With HSE06, we obtain for C1 Ge1 Si1 Sn1 (Pmn21, no. 31) (+2% uniaxial strain along [001], other dimensions held) a computed lowest direct band-gap energy E_dir of 0.903 eV.

Calculations on a sheet of WSeTe with WC yield a computed lowest direct band-gap energy E_dir of 1.476 eV.

Calculations on Hf1 S4 Sn1 (P-3m1, no. 164) with GW (G0W0 from PBE) yield a computed lowest direct band-gap energy E_dir of 2.545 eV.

With HSE06@PBE, we obtain for CsCl-type CsBr (+2.4% biaxial strain in the (110) plane, other dimensions held) a computed lowest direct band-gap energy E_dir of 5.534 eV. In the lab, unstrained CsBr (CsCl type, Pm-3m) shows a band gap of 7.3 eV (mostly low-temperature values).

Calculations on Mg2 S1 Se1 (P3m1, no. 156) with PBE0 yield a computed lowest direct band-gap energy E_dir of 4.429 eV.

Calculations on Mg1 O2 Zn1 (R-3m, no. 166) (+2% biaxial strain in the (0001) plane, other dimensions held) with HSE06@PBE yield a computed lowest direct band-gap energy E_dir of 4.163 eV. Experiment gives Mg1 O2 Zn1 (alloy, P63mc) a band gap of 4.5 eV (film).

With PBEsol, we obtain for N8 Si5 Zr1 (Pm, no. 6) (+3% biaxial strain in the (010) plane, other dimensions held) a computed lowest direct band-gap energy E_dir of 2.068 eV.

With PBE0, we obtain for O4 Ti1 Zr1 (I-4m2, no. 119) (+1% uniaxial strain along [110]) a computed lowest direct band-gap energy E_dir of 4.686 eV. Measurements on unstrained O4 Ti1 Zr1 (alloy, Pbcn) find a band gap of 3.65 eV (diffuse reflectance at room temperature).

Calculations on Hf1 O4 Si1 (Ima2, no. 46) (-1% uniaxial strain along [100]) with HSE06@PBE yield a computed lowest direct band-gap energy E_dir of 6.053 eV.

Calculations on tetragonal BiOCl (at 2 GPa) with GW (G0W0 from PBE) yield a computed lowest direct band-gap energy E_dir of 3.716 eV. Experiment gives BiOCl (P4/nmm) at ambient pressure a smallest direct gap of 3.5 eV (298 K, optical absorption).

With PBE+D3(BJ), we obtain for Al2 Ga1 P3 (Cmc21, no. 36) (Cmc21 order with 44% unlike pairs) a computed lowest direct band-gap energy E_dir of 1.879 eV.

With HSE06@PBE, we obtain for HfSi5Ge6 (C2) a computed lowest direct band-gap energy E_dir of 1.082 eV.

With HSE06, we obtain for As1 Cl2 Cs1 Sr2 (P-6m2, no. 187) a computed lowest direct band-gap energy E_dir of 1.116 eV.

Calculations on Ge3 Si5 (Amm2, no. 38) (-1.6% uniaxial strain along [010]) with GFN1-xTB (tight binding) (remark: doubtful: the gap is so narrow that the bands may be crossed or inverted) yield a computed lowest direct band-gap energy E_dir of 0.276 eV.

With PBE, we obtain for Ge1 In2 O7 Si1 (Cm, no. 8) (+2.4% biaxial strain in the (001) plane) a computed lowest direct band-gap energy E_dir of 2.011 eV.

Calculations on rock-salt NaCl (at 3 GPa) with GW (G0W0 from PBE) yield a computed lowest direct band-gap energy E_dir of 8.509 eV. In the lab, NaCl (NaCl type, Fm-3m) at ambient pressure shows a band gap of 8.5 eV.